Computed values

With DFT (PBEsol), we obtain for the (010) In2AlP2Sb surface (space group Imm2, #44) (4.2 Å film) an ionization potential (IP) of 4.6 eV. Calculations on the (001) surface of NaH (sodium hydride) (space group Fm-3m, #225) (12.0 Å film) with WC yield a conduction band minimum below the vacuum level of 0.8 eV. With DFT (PBE), we obtain for YNbO4 (yttrium orthoniobate) (space group P2/c, #13) an average volume per atom of 12 Å³ per atom. Measurements on YNbO4 (C2/c) find a volume of 12.36 Å³/atom (diffraction). Calculations on BaSr3S6 (space group Imm2) with HSE06 hybrid DFT yield a calculated band gap of 2.3 eV. Calculations on zirconium incorporated on the strontium sublattice in SrMg2 Laves phase (25% Zr) with DFT (PBEsol) yield an average DOS within approximately ±0.4 eV of the Fermi level of 0.930 states/eV per atom. Calculations on Co2NiRuSi8 (space group P4/mmm, #123) with PET-OMat-S (machine-learned potential) yield a polycrystalline transverse sound velocity of 3.305 km s⁻¹ and a Debye temperature derived from elastic moduli of 463.0 K. With MACE-MPA-0+D3(BJ) (machine-learned potential), we obtain for In3GaAsP3 (space group Pm, #6) a B0 of 70 GPa. With HSE06 hybrid DFT, we obtain for the (110) zircon-type yttrium vanadate surface (5.0 Å film) a calculated band gap of 4.7 eV. Experiment gives bulk YVO4 (zircon, I41/amd) a band gap of 3.8 eV (single crystal, optical absorption and reflectance). With HSE06 hybrid DFT, we obtain for the (110) surface of OsRuAs4 (space group P2/m) (5.3 Å film) an ionization potential (IP) of 4.8 eV. With DFT-LDA, we obtain for the (100) WMoSi4 surface (space group Cmmm, #65) (11.2 Å film) a vacuum work function of 4.5 eV. Calculations on the (0001) beta-trisilicon tetranitride surface (5.8 Å film) with RPBE yield an ionization potential (IP) of 6.0 eV. With DFT (PBE), we obtain for the (11-20) surface of MgZnO2 (space group P3m1) (4.9 Å film) (remark: doubtful: it includes the strain energy of another functional's geometry) a surface energy per unit area of 1.3 J/m^2. With DFT (PBEsol), we obtain for the (11-20) Li3ZnSn surface (space group R3m, #160) (6.8 Å film) a vacuum work function of 3.7 eV. With DFT-LDA, we obtain for a neutral sulfur monovacancy in Mo2SSe3 (space group P3m1, #156) (24-atom cell, from the pure elements) (remark: doubtful: it includes the strain energy of another functional's geometry) an E_form of 4.1 eV. With HSE06@PBE, we obtain for the (001) surface of open-framework Si (Si24) (space group Cmcm) (12.8 Å film, hydrogen-capped) a conduction band minimum below the vacuum level of 3.6 eV. With DFT (PBE), we obtain for the (100) Hg4ZnTe5 surface (space group Imm2, #44) (9.0 Å film) a conduction band minimum below the vacuum level of 4.0 eV.